First-principles data

FHMgNiO₂ (space group No. 156) by r2SCAN+U -> largest local moment 1.68 Bohr magnetons, μ_0M_s 0.00 T
As₂CsLiMn₂ (space group No. 59) by r2SCAN+rVV10 -> largest local moment 4.06 Bohr magnetons, μ_0M_s 0.00 T, magnetic energy difference ΔE = E_other − E_FM (lowest-energy other order) -259 meV per magnetic atom
LiO₄V₂ (space group No. 4) by r2SCAN+U (remark: the magnetic order is undecided) -> largest local moment 1.36 Bohr magnetons, μ_0M_s 0.48 T, magnetic energy difference ΔE = E_other − E_FM (lowest-energy other order) 0.4 meV per magnetic atom
CoCs₃IO₃ (space group No. 2) by r2SCAN+U+rVV10 -> largest local moment 0.94 Bohr magnetons, μ_0M_s 0.00 T, magnetic energy difference ΔE = E_other − E_FM (lowest-energy other order) -8.4 meV per magnetic atom
As₂K₂Ni (space group No. 63) by r²SCAN -> largest local moment 0.14 Bohr magnetons, μ_0M_s 0.04 T, absolute DOS spin polarization at E_F 49 %
I₅MnW (space group No. 67) by r2SCAN+U+rVV10 -> largest local moment 4.49 Bohr magnetons, μ_0M_s 0.00 T, magnetic energy difference ΔE = E_other − E_FM (lowest-energy other order) -110.3 meV per magnetic atom
CoO₆OsSr₂ (space group No. 2) by r2SCAN+U -> largest local moment 2.62 Bohr magnetons, μ_0M_s 0.00 T, absolute DOS spin polarization at E_F 0.0 %, magnetic energy difference ΔE = E_other − E_FM (lowest-energy other order) -17 meV per magnetic atom
CrAsO3 (space group P-31c) by r2SCAN+U+rVV10 -> largest local moment 2.37 Bohr magnetons, μ_0M_s 0.00 T, magnetic energy difference ΔE = E_other − E_FM (lowest-energy other order) -110 meV per magnetic atom
Cs2CrTiCl6 (space group C2/m) by r2SCAN+U (remark: the magnetic order is undecided) -> largest local moment 3.42 Bohr magnetons, μ_0M_s 0.00 T, magnetic energy difference ΔE = E_other − E_FM (lowest-energy other order) -92.2 meV per magnetic atom
Gd₃Ru₂Si₃ (space group No. 63) by r²SCAN -> largest local moment 7.12 Bohr magnetons, μ_0M_s 0.00 T, absolute DOS spin polarization at E_F 0.0 %, magnetic energy difference ΔE = E_other − E_FM (lowest-energy other order) -7 meV per magnetic atom
F₇KTi₂ (space group No. 69) by r2SCAN+U -> largest local moment 0.75 Bohr magnetons, μ_0M_s 0.00 T, magnetic energy difference ΔE = E_other − E_FM (lowest-energy other order) -8.4 meV per magnetic atom
Ce₃P₅Ti (space group No. 193) by PBE -> largest local moment 0.40 Bohr magnetons, μ_0M_s 0.10 T, absolute DOS spin polarization at E_F 71 %, magnetic energy difference ΔE = E_other − E_FM (lowest-energy other order) 8 meV per magnetic atom
Th3FeSb5 (space group P63/mcm) by r²SCAN -> largest local moment 3.09 Bohr magnetons, μ_0M_s 0.00 T, absolute DOS spin polarization at E_F 0.0 %, magnetic energy difference ΔE = E_other − E_FM (lowest-energy other order) -84.7 meV per magnetic atom
Mn₂O₃ (space group No. 15) by r2SCAN+rVV10 -> largest local moment 3.27 Bohr magnetons, μ_0M_s 0.46 T, magnetic energy difference ΔE = E_other − E_FM (lowest-energy other order) -51 meV per magnetic atom; vs expt.: Mn2O3 (Pbca): ordered moment 4.2 μB (for Mn, 2 K, neutron powder diffraction)
Fe₂MoO₁₂Sr₅ (space group No. 146) by r2SCAN+U (remark: the magnetic order is undecided) -> largest local moment 3.88 Bohr magnetons, μ_0M_s 0.35 T, magnetic energy difference ΔE = E_other − E_FM (lowest-energy other order) 0.0 meV per magnetic atom
Fr3Mn2F9 (space group C2) by r2SCAN+U+rVV10 (remark: the magnetic order is undecided) -> largest local moment 3.21 Bohr magnetons, μ_0M_s 0.36 T, magnetic energy difference ΔE = E_other − E_FM (lowest-energy other order) 0.0 meV per magnetic atom
FeRb₃S₃ (space group No. 14) by r2SCAN+rVV10 -> largest local moment 3.50 Bohr magnetons, μ_0M_s 0.00 T, magnetic energy difference ΔE = E_other − E_FM (lowest-energy other order) -181 meV per magnetic atom
Fe₂GeO₅ (space group No. 1) by r2SCAN+U -> largest local moment 3.95 Bohr magnetons, μ_0M_s 0.72 T, magnetic energy difference ΔE = E_other − E_FM (lowest-energy other order) -134 meV per magnetic atom
F₆K₂MnPd (space group No. 123) by r2SCAN+U -> largest local moment 4.24 Bohr magnetons, μ_0M_s 0.53 T
C₂CsMoO₆ (space group No. 148) by r²SCAN -> largest local moment 1.73 Bohr magnetons, μ_0M_s 0.00 T, magnetic energy difference ΔE = E_other − E_FM (lowest-energy other order) -3 meV per magnetic atom
Cr2S3 (space group R-3c) by r²SCAN -> largest local moment 2.79 Bohr magnetons, μ_0M_s 0.82 T, magnetic energy difference ΔE = E_other − E_FM (lowest-energy other order) 24.4 meV per magnetic atom; vs expt.: Cr2S3 (β, R-3): ordered moment 1.72 μB (for Cr, 4.2 K, Cr I site)
Cs10Cu9Br6Cl14 (space group Immm) by r²SCAN (remark: the magnetic order is undecided) -> largest local moment 0.12 Bohr magnetons, μ_0M_s 0.01 T, absolute DOS spin polarization at E_F 96 %, magnetic energy difference ΔE = E_other − E_FM (lowest-energy other order) 7 meV per magnetic atom
AlIr₃Np₂ (space group No. 194) by r²SCAN -> largest local moment 3.31 Bohr magnetons, μ_0M_s 0.00 T, absolute DOS spin polarization at E_F 0.0 %, magnetic energy difference ΔE = E_other − E_FM (lowest-energy other order) -163 meV per magnetic atom
CdVI4 (space group Cm) by r2SCAN+rVV10 (remark: the magnetic order is undecided) -> largest local moment 2.67 Bohr magnetons, μ_0M_s 0.14 T, magnetic energy difference ΔE = E_other − E_FM (lowest-energy other order) 0.0 meV per magnetic atom
BaFeSiO4 (space group P21) by r2SCAN+U -> largest local moment 3.27 Bohr magnetons, μ_0M_s 0.44 T, magnetic energy difference ΔE = E_other − E_FM (lowest-energy other order) 0.0 meV per magnetic atom
Cs₇GdO₅ (space group No. 216) by PBE -> largest local moment 6.74 Bohr magnetons, μ_0M_s 0.15 T, magnetic energy difference ΔE = E_other − E_FM (lowest-energy other order) 0.0 meV per magnetic atom
Se₃Ta₂Te (space group No. 160) by rev-vdW-DF2 (remark: the magnetic order is undecided) -> largest local moment 0.10 Bohr magnetons, μ_0M_s 0.02 T, absolute DOS spin polarization at E_F 1 %, magnetic energy difference ΔE = E_other − E_FM (lowest-energy other order) -1 meV per magnetic atom
Co3Fe6Ge3O16 (space group Cm) by r2SCAN+U -> largest local moment 3.94 Bohr magnetons, μ_0M_s 0.00 T, magnetic energy difference ΔE = E_other − E_FM (lowest-energy other order) -30.4 meV per magnetic atom
Na₃Ni₃O₈Pt (space group No. 2) by r2SCAN+U (remark: the magnetic order is undecided) -> largest local moment 1.67 Bohr magnetons, μ_0M_s 0.21 T, absolute DOS spin polarization at E_F 100 %, magnetic energy difference ΔE = E_other − E_FM (lowest-energy other order) 0.0 meV per magnetic atom
EuMg₂Pd (space group No. 63) by PBE -> largest local moment 6.76 Bohr magnetons, μ_0M_s 0.87 T, absolute DOS spin polarization at E_F 23 %, magnetic energy difference ΔE = E_other − E_FM (lowest-energy other order) -3 meV per magnetic atom
In₂TiZr (space group No. 123) by r²SCAN -> largest local moment 0.74 Bohr magnetons, μ_0M_s 0.00 T, absolute DOS spin polarization at E_F 0.0 %, magnetic energy difference ΔE = E_other − E_FM (lowest-energy other order) -11 meV per magnetic atom
AsCrCuO₅ (space group No. 15) by r²SCAN -> largest local moment 2.42 Bohr magnetons, μ_0M_s 0.25 T, magnetic energy difference ΔE = E_other − E_FM (lowest-energy other order) -27 meV per magnetic atom